{"formula": "BN", "sg": "Fmm2", "case": "sheet, 5 layers", "xc": "non-SCC DFTB+LJ (tight binding)", "calculated min. direct gap [eV]": 3.917, "measured": "BN (hexagonal layered, P63/mmc): smallest direct gap 6.36 eV (film, 300 K, photocurrent excitation spectroscopy)"}
{"formula": "AlGa₂As₃", "sg": "Imm2, #44", "case": "Zn_Ga, 1 in every 10 substituted", "xc": "r2SCAN meta-GGA", "remark": "doubtful: it includes the strain energy of another functional's geometry", "ΔE_sub [eV]": 0.9}
{"formula": "SrPb₂F₆", "sg": "P-3m1, #164", "xc": "GGA-PBEsol", "remark": "doubtful", "electron effective mass m* [m₀]": 1.00}
{"formula": "PbSiAs2", "sg": "R3m", "case": "In substituting for Si, under -1.5% of biaxial strain in the (0001) plane (on the ordered crystal's own axes), 1 in 7", "xc": "DFT-LDA", "remark": "doubtful", "total spin moment per cell [Bohr magnetons]": 0.000, "maximum local spin moment [Bohr magnetons]": 0.000}
{"formula": "InGa₂Al₂As₅", "sg": "Cm, #8", "case": "(0 1 0) surface, 8.2 Å thick film", "xc": "r2SCAN meta-GGA", "calculated min. direct gap [eV]": 1.633}
{"formula": "Ga₂S₂Te", "sg": "I4₁md, #109", "case": "(1 0 0) surface, 10.8 Å thick film", "xc": "GGA-PBE", "remark": "doubtful: the cell's symmetry or starting geometry may have kept it from a lower structure", "vacuum work function [eV]": 5.4}
{"formula": "alpha-molybdenum digermanide", "case": "(1 0 0) surface, 6.3 Å thick film", "xc": "PET-OMat-S (machine-learned potential)", "specific surface energy [J/m2]": 1.5}
{"formula": "RhPt3", "sg": "Pm-3m", "xc": "AM05", "DOS within ~0.4 eV of EF [states/eV per atom]": 1.576}
{"formula": "bcc indium", "case": "(1 1 1) surface, 6.6 Å thick film", "xc": "MACE-MPA-0 (machine-learned potential)", "specific surface energy [J/m2]": 0.4, "measured": "In (I4/mmm): mean surface energy 0.674 J/m² (high temperature, near melting point)"}
{"formula": "TiCu", "sg": "P4/mmm, #123", "case": "(1 1 0) surface, 5.6 Å thick film", "xc": "DFT-LDA", "vacuum work function [eV]": 4.2}
{"formula": "ZrTiTe₃Se", "case": "free-standing 2D crystal", "xc": "SevenNet-0 (machine-learned potential)", "alloy formation energy referenced to the corresponding ZrTiSe₄ and ZrTiTe₄ sheets [meV per atom]": -3.165}
{"formula": "MnPd₄Zn", "sg": "P2₁/m, #11", "case": "(0 1 0) surface, 8.3 Å thick film", "xc": "GGA-PBE", "remark": "not the ground state", "calculated electronic band gap [eV]": 0.0}